{"compound": "CuTbS2", "space_group": "#14", "method": "HSE06", "remark": "4f levels left out", "theoretical lowest direct bandgap [eV]": 2.17}
{"compound": "boron nitride", "space_group": "#190", "method": "HSE06", "theoretical lowest direct bandgap [eV]": 5.43, "expt.": "BN (hexagonal (h-BN), P63/mmc): smallest direct gap = 6.45 eV (film, doped, 300 K, photocurrent excitation spectroscopy)"}